| compound | symmetry | case | theory | remark | average volume per atom [Å³ per atom] | measured |
|---|---|---|---|---|---|---|
| orthorhombic RbAg₃I₆ | Cmmm, #65 | P = 3 GPa | PET-OMAD-S (machine-learned potential) | - | 31.9 | - |
| tetragonal Sc₂CoAl₄Ge₂ | I4/mmm, #139 | biaxial ε_∥ = -1.2%, (100) plane | DFT-PBEsol | - | 16.3 | - |
| hexagonal La₂NiCuGe₂ | P6̄m2, #187 | biaxial ε_∥ = -1%, (0001) plane | MACE-MPA-0 (machine-learned potential) | - | 21.8 | - |
| cubic Ca₆AlFeO₂ | Fm3̄m, #225 | - | DFT (r2SCAN) | - | 22.4 | - |
| Pt3Nb2S8 | P-3m1 | - | SCAN+rVV10 | - | 24.8 | - |
| monoclinic Ag₆Ge₂O₇ | P2₁, #4 | ε_[001] = +1%, uniaxial | DFT-PBEsol | - | 14.3 | unstrained Ag6Ge2O7 (P21): volume = 14.50 Å³/atom (diffraction) |
| orthorhombic AgAuGa₂Se₄ | Aem2, #39 | - | DFT (r2SCAN) | - | 25.0 | - |
| Ba2PtNi3 | R-3m | +2% uniaxial strain along [0001] | r2SCAN+SOC | - | 18.8 | - |
| Lu4Sb2BiAs | R3m | R3m order with 30% unlike pairs | PET-OMAD-S (machine-learned potential) | doubtful: it relaxed to a cell whose proportions differ from the given one's by over 8% | 26.6 | - |
| CoNi2In | P4/mmm | - | DFT (r2SCAN) | doubtful | 13.2 | - |
| hexagonal LaNiAl | P6̄m2, #187 | - | rev-vdW-DF2 | - | 21.7 | - |
| Ga2TaPO8 | Cmmm | at 6 GPa | DFT (r2SCAN) | - | 9.5 | - |